Simulation summary

crystal	symmetry	system	method	remark	electron-phonon coupling constant λ	electrons' mean free path at 300 K [nm]	lab value
A15 Zr3Sn	-	-	r²SCAN	doubtful	1.125	1.175	-
Ta3Te	Pm-3n	-	r²SCAN	-	0.778	3.828	-
Ni2Ge	Pmmn	-	GGA-PBEsol	-	0.200	11.45	-
Nb2O3	C2/c	-	GGA-PBEsol	doubtful	0.310	4.761	-
In	I4/mmm	-1.5% biaxial strain in the (100) plane	GGA-PBEsol	-	0.806	10.91	unstrained In (I4/mmm): electron–phonon coupling constant 0.81 (empirical value)
Sc2IrAg	Fm-3m	on the lattice of Sc2IrCu	r²SCAN	-	0.194	14.73	-
TaV2Si6	C222	on the lattice of TaNb2Si6	r²SCAN	-	0.441	4.252	-
ZrMoN	P4/nmm	+1% uniaxial strain along [110], other dimensions held	GGA-PBEsol	-	0.475	7.278	-
Ta2ZrC3	Immm	-	r²SCAN	-	0.710	4.930	-
Hf2SiGe	Amm2	-	r²SCAN	-	0.195	15.48	-
TiNb2Mo	F-43m	-	r²SCAN	-	1.569	1.733	TiNb2Mo (alloy, Im-3m): electron–phonon coupling constant 0.55 (by McMillan's formula, McMillan formula from Tc and Debye temperature)
LuAu4In	Cmmm	-	r²SCAN	-	0.408	9.193	-